Computed values

| Crystal | Space group | System | Functional | Remark | Result | measured |
|---|---|---|---|---|---|---|
| orthorhombic ordered Ta0.5Nb0.5N | No. 25 | - | RPA@r²SCAN | - | formation energy -1.25 eV atom⁻¹ | - |
| B20 CoGe | - | - | LDA | - | average volume per atom 11.6 Å3/atom | - |
| monoclinic ordered Ta0.25Nb0.75N | No. 8 | - | PET-OMAD-S (machine-learned potential) | - | bulk modulus B 300 GPa | - |
| rhombohedral Al2 As4 B1 Ga1 | No. 160 | - | GFN1-xTB (tight binding) | - | bulk modulus B 80 GPa | - |
| In2Ga6Se7S | P3m1 | +1% biaxial strain in the (0001) plane, other dimensions held | HSE06+D3(BJ) | - | calculated energy band gap 1.36 eV | - |
| trigonal Mg-Pd-Sn compound Mg2Pd3Sn | No. 164 | - | PBEsol | - | bulk resistivity at room temperature 8.6 micro-ohm cm | - |
| trigonal KInSe2 (potassium indium selenide) | No. 164 | at the lattice parameters of KScSe2 | r²SCAN | without LO-TO splitting | top zone-centre optical mode 205 1/cm | - |
| cubic ordered TaGe0.25Sn0.75 | No. 215 | - | rev-vdW-DF2 | - | softest optical mode frequency at q = 0 (negative if unstable) -51.23 1/cm | - |
| TlInBi2O8 | C2/m | - | r²SCAN | doubtful: the cell and its end members may not have kept one structure | formation energy referenced to the Cmcm phases of InBiO4 and TlBiO4 97.99 meV per atom | - |
| trigonal Ag-Au-Sn compound Ag3AuSn2 | No. 164 | - | HSE06 | - | calculated energy band gap 0.00 eV | - |
| GaB3P4 | Cm | - | r²SCAN | - | formation energy -0.27 eV atom⁻¹ | - |
| reidite (ZrSiO4) | No. 88 | - | rigid-ion Morse (force field) | - | average volume per atom 9.9 Å3/atom | volume = 10.09 Å³/atom (diffraction) |
| cubic LiBeP (lithium beryllium phosphide) | No. 216 | - | TASK | - | reciprocal of the direction-averaged inverse hole effective mass 0.288 m_e | - |
| tetragonal Sn2C3 (tin carbide) | No. 119 | - | revTPSS | doubtful: it includes the strain energy of another functional's geometry | formation energy 1.11 eV atom⁻¹ | - |
| rhombohedral ordered Hg0.25Zn0.75S0.75Se0.25 | No. 160 | - | r²SCAN | - | softest optical mode frequency at q = 0 (negative if unstable) 44.09 1/cm; lattice thermal conductivity in the c direction at room temperature 3.950 W m-1 K-1 | - |
| TeSe2 | R-3m | +1.5% uniaxial strain along [1-100] | rev-vdW-DF2 | - | strain energy 1.134 meV per atom; applied uniaxial stress (σ > 0 for tension) 0.900 GPa | - |